Task: estimate the optPBE-vdW result for RuAu3Al4 (space group P4/mmm).
Answer: calculated VBM–CBM gap 0.00 eV

Task: estimate the DFT-HSE06 result for InGaWO6 (space group P-31c) ([0001] axis strained uniaxially by -1%).
Answer: calculated VBM–CBM gap 4.11 eV

Measurements on CdSiAs2 (I-42d) find a band gap of 1.6 eV.
Q: What does sX-LDA give for cadmium silicon diarsenide (space group Amm2)?
A: The calculated VBM–CBM gap is 0.00 eV.

Task: estimate the HSE06@PBE result for a sheet of Sb2SeS2 (+3% biaxial strain in its plane).
Answer: calculated VBM–CBM gap 1.46 eV